First-principles data

Compound  Symmetry  Functional  Result  lab value
H7 Mg2 Sc1  I4/mmm, tetragonal  r²SCAN  crystal density 2.14 g cm⁻³; formation energy ΔEcp relative to the most competing phases 83 meV atom⁻¹; cohesive energy (E_coh) 2.70 eV atom⁻¹; electronic DOS g(EF) 0.03 per eV per atom  -
Ce2 Co6 Sc1  P3̄m1, trigonal  GGA-PBE  volume 14.5 A^3/atom  -
As2 Au3 Cs3  R3̄m, rhombohedral  r²SCAN  crystal density 6.98 g cm⁻³; formation energy ΔEcp relative to the most competing phases -132 meV atom⁻¹; cohesive energy (E_coh) 2.87 eV atom⁻¹  -
manganese(II) iodide  P4₂/nmc, tetragonal  r²SCAN+rVV10  crystal density 4.50 g cm⁻³; formation energy ΔEcp relative to the most competing phases 44 meV atom⁻¹; cohesive energy (E_coh) 2.89 eV atom⁻¹  MnI2 (P-3m1): density = 5 g/cm³ (given as specific gravity), cohesive energy = 2.64 eV per atom (heats of formation)
Li2ReO3  R-3c  r²SCAN  volume 8.8 A^3/atom  Li2ReO3 (R3c): volume = 8.79 Å³/atom (diffraction)
Bi1 Ca1 I6 K1  P312, trigonal  vdW-DF-cx  computed smallest valence-to-conduction band separation at the same k-point 2.98 eV  -
arsenic triiodide  P1̄, triclinic  r²SCAN+D4  crystal density 4.80 g cm⁻³  AsI3 (hexagonal, R-3): density = 4.73 g/cm³ (298 K)
Ag1 Cd2 Se4 Tl1  Pmn2₁, orthorhombic  r²SCAN+rVV10  formation energy -0.46 eV atom⁻¹  -
Pt3 Sb4 Th3  I4̄3d, cubic  r²SCAN+rVV10  crystal density 12.13 g cm⁻³; formation energy ΔEcp relative to the most competing phases -223 meV atom⁻¹; cohesive energy (E_coh) 6.13 eV atom⁻¹  -
Br1 I1 Lu2 O2  P2₁/m, monoclinic  HSEsol  computed electronic band gap 4.43 eV  -
B1 Mg1  P6₃/mmc, hexagonal  r²SCAN  shear modulus μ 65 GPa; Young's modulus 159 GPa  -
polonium diiodide  C2/m, monoclinic  HSE  computed electronic band gap 0.62 eV  -
Cs1 Cu3 Te2  C2/m, monoclinic  HSE  computed electronic band gap 1.06 eV  -
Co1 Ga5 U1  P4/mmm, tetragonal  r²SCAN  formation energy -0.38 eV atom⁻¹  -
Co1 Cs2 F6 Pd1  Fm3̄m, cubic  r²SCAN+rVV10  volume 15.5 A^3/atom  -
ScIr2Sb  P63/mmc  a learned potential, on a structure that the potential relaxed and DFT didn't  mean atomic volume of the structure optimised with a machine-learned potential and not with DFT 17.71 A^3/atom; formation energy from a machine-learning potential on its own relaxed structure without DFT relaxation -0.592 eV atom⁻¹; ΔE_MLIP vs. competing phases (MLIP-relaxed, not DFT-relaxed) 158 meV atom⁻¹  -
spinel Cu2GeO4  I41/amd  r²SCAN  crystal density 5.79 g cm⁻³; formation energy ΔEcp relative to the most competing phases 36 meV atom⁻¹; cohesive energy (E_coh) 4.47 eV atom⁻¹  -
hexagonal barium titanium sulfide  P6₃/mmc, hexagonal  r²SCAN  crystal density 4.02 g cm⁻³; formation energy ΔEcp relative to the most competing phases 13 meV atom⁻¹; cohesive energy (E_coh) 5.05 eV atom⁻¹  -
Ga2 H4 Na1 Rb1  P2₁/m, monoclinic  r²SCAN  magnetization M 0.00 μB per atom  -
Ag1 Br2  P3̄m1, trigonal  r²SCAN+rVV10  computed electronic band gap 0.00 eV  -
As1 Gd3 O3  C2/m, monoclinic  r²SCAN  computed smallest valence-to-conduction band separation at the same k-point 1.34 eV  -
AlI3  P21/c  r²SCAN+D4  magnetization M 0.00 μB per atom  -
Si2O3ClF  P1  r²SCAN+rVV10  exfoliation energy (E_exf) 6.9 meV/Å^2  -
Ca1 Cs2 F6 V1  Fm3̄m, cubic  r²SCAN+U  bulk modulus B 64 GPa  -